{"formula": "Mg2Pd3Sb", "sg": "P-3m1", "case": "(10-10) surface, 7.8 Å film", "xc": "GGA-PBEsol", "work function Φ [eV]": 4.27}
{"formula": "tetragonal CsRbK₂Na₄Se₄", "sg": "I4mm, no. 107", "xc": "HSE", "ρ_calc [g cm⁻³]": 3.146, "average nearest-neighbour interatomic distance [Å]": 3.109, "unit-cell edge length a [Å]": 6.867, "c lattice constant [Å]": 15.77, "mean Rb–neighbor distance (9 nearest neighbors) [Å]": 3.606, "mean Cs–neighbor distance (9 nearest neighbors) [Å]": 3.648}
{"formula": "orthorhombic SrRuO₃", "sg": "Imma, no. 74", "xc": "HSE", "maximum atom-resolved spin moment [μ_B]": 1.442, "measured": "SrRuO3 (Pnma): ordered moment 1.4 μB (for Ru, at a low temperature, by neutron diffraction, on a powder)"}
{"formula": "Ca3Pd7Ag2", "sg": "C2/m", "xc": "MGGAC", "near-Fermi-level density of states (DOS, window half-width ≈ 0.4 eV) [states/eV per atom]": 0.424}